Computed values

In the lab, LaOCl (P4/nmm) shows a formation enthalpy of -1005 kJ/mol, or -3.471 eV/atom (powder, 298 K, LaCl3 hydrolysis equilibrium with La solution calorimetry). r²SCAN+rVV10 gives tetragonal LaOCl (space group P4/nmm) a formation enthalpy of -3.6 eV per atom.

r²SCAN predicts that hexagonal CeRu3B2 (space group P6/mmm) has a formation enthalpy of -0.5 eV per atom.